DFT results

SnGe3Si8 in P3m1, trigonal, +2.4% (0001) biaxial strain, out-of-plane dimension fixed by DFT-PBEsol → mean distance to the nearest neighbour 2.426 Å, shortest distance from Si to its first shell of neighbours 2.373 Å, longest distance from Si to its first shell of neighbours 2.614 Å
La12Co6Pb in Im-3, cubic by DFT-PBE → volume 27.9 Å³ per atom
In5GaP6 in Pm by DFT-PBE → hole mass (harmonic mean over directions) 0.114 m_e
Pb2ZrTiO6 in P4/mmm by DFT-PBE (remark: doubtful: it includes the strain energy of another functional's geometry) → energy of formation -2.35 eV per atom
Re2W3S5Se5 in Cm, monoclinic by PBE+D3(BJ) → mean distance from the Re site to its 6 nearest neighbours 2.439 Å
MgPbN2 in P3m1, trigonal, under 12 GPa by PET-OMAD-S (machine-learned potential) → volume 13.9 Å³ per atom
Ni4SiGe3 in Pm, monoclinic, biaxial ε∥ = -2%, (001) plane by DFT-PBE → lattice constant a 5.251 Å, lattice constant b 3.368 Å, lattice constant c 5.927 Å, density 7.615 g/cm³, mean distance to the nearest neighbour 2.326 Å, shortest distance from Ge to its first shell of neighbours 2.338 Å
2H-zinc sulphide, biaxial ε∥ = -3.6%, (11-20) plane by PET-OMat-S (machine-learned potential) → volume 19.4 Å³ per atom [experimental value: unstrained ZnS (P63mc): volume = 19.81 Å³/atom (diffraction)]
RuNi in R-3m, rhombohedral by DFT (r2SCAN) → lattice constant a 2.601 Å, lattice constant c 12.50 Å, density 10.87 g/cm³, mean distance to the nearest neighbour 2.568 Å, shortest distance from Ru to its first shell of neighbours 2.568 Å, longest distance from Ru to its first shell of neighbours 2.601 Å
ScInN2 in R-3m, rhombohedral by DFT-PBEsol (remark: without LO-TO splitting) → top optical phonon 580 cm⁻¹
LiBaGaP2 in I-4m2, +2% uniaxial strain along [001], other dimensions held by DFT-PBEsol → mean electron mass 0.30 electron masses
La2NiSiO6 in P4/mmm, tetragonal, under 6 GPa by DFT-PBEsol (remark: not the ground state) → net moment 0.05 μB per atom
Na2BaMgP2O8 in P-3, -1.5% biaxial strain in the (0001) plane by DFT-PBE → lowest optical phonon at the zone centre (negative if imaginary) 86.98 cm⁻¹, mean electronic relative permittivity 2.798, long-wavelength refractive index (mean over directions) 1.673, birefringence (extraordinary less ordinary index) -0.002
Hf5VC4 in P-3m1, trigonal by DFT-PBEsol (remark: doubtful: the k-mesh, or the interpolation on it, may be too coarse) → density of states within about 0.2 eV of the Fermi level 0.335 states/eV per atom
Cd6S5Se in P3m1, trigonal, +1.6% (10-10) biaxial strain, out-of-plane dimension fixed by HSE06@PBE → calculated band gap 1.56 eV
rock-salt lithium chloride by PET-OMat-S (machine-learned potential) → volume 17.0 Å³ per atom [experimental value: volume = 17.00 Å³/atom (diffraction)]
TaMo3 in Pm-3n, cubic by MACE-MPA-0 (machine-learned potential) → energy of formation 0.07 eV per atom
Co3PdFe2 in P3m1, trigonal by DFT-PBEsol → energy of formation 0.11 eV per atom
TiTaNb2N4 in P2/m, at 2.5 GPa by LAK → volume 10.6 Å³ per atom
SnZn2Te3 in I4/mmm, tetragonal by PBE+rVV10L → density of states within about 0.2 eV of the Fermi level 0.307 states/eV per atom
WSSe in Cm, monoclinic, +1.6% (100) biaxial strain, out-of-plane dimension fixed by PBE+D3(BJ) → mean electron mass 0.49 electron masses
monoclinic hafnia in P21/c, monoclinic, -4.5% (010) biaxial strain, out-of-plane dimension fixed by WC → mean electron mass 1.18 electron masses
LuInGaAlO6 in Cm, monoclinic, +2.4% strain along [010], no Poisson relaxation by DFT-PBE → energy relative to the unstrained cell 3.966 meV/atom, uniaxial stress, positive in tension 4.693 GPa
Al3NAsSb in P3m1, trigonal by DFT (r2SCAN) → calculated band gap 0.00 eV
face-centered cubic potassium by PBE+D3(BJ) (remark: doubtful: it includes the strain energy of another functional's geometry) → energy relative to the bcc structure -2.19 meV/atom
TiWO4 in Pc, monoclinic by SevenNet-l3i5 (machine-learned potential) → volume 10.8 Å³ per atom
RhCuAl2 in P4/mmm by PET-OMat-S (machine-learned potential) → bulk modulus 147 GPa
PdCd3 in Pm-3m, cubic, +3% strain along [001], no Poisson relaxation by DFT-PBEsol → density of states within about 0.2 eV of the Fermi level 0.312 states/eV per atom, mean Fermi velocity 11.68 10⁵ m/s, energy relative to the unstrained cell 5.526 meV/atom, uniaxial stress, positive in tension 3.226 GPa
tetragonal perovskite BTO, biaxial ε∥ = -2.4%, (110) plane by DFT (r2SCAN) → mean electron mass 0.64 electron masses [experimental value: BaTiO3 (P4mm): electron mass = 6.5 m_e (n-type)]
Sc2GaN3 in P3m1 by DFT-PBEsol → volume 13.2 Å³ per atom
CsInO2 in P63/mmc by DFT-PBE → calculated smallest direct gap 2.208 eV
Ni3Cu3Si2 in Pmm2, orthorhombic by DFT (r2SCAN) → density 8.001 g/cm³, mean distance to the nearest neighbour 2.454 Å, lattice constant a 4.019 Å, lattice constant b 5.040 Å, lattice constant c 4.333 Å, mean distance from the Si site to its 12 nearest neighbours 2.490 Å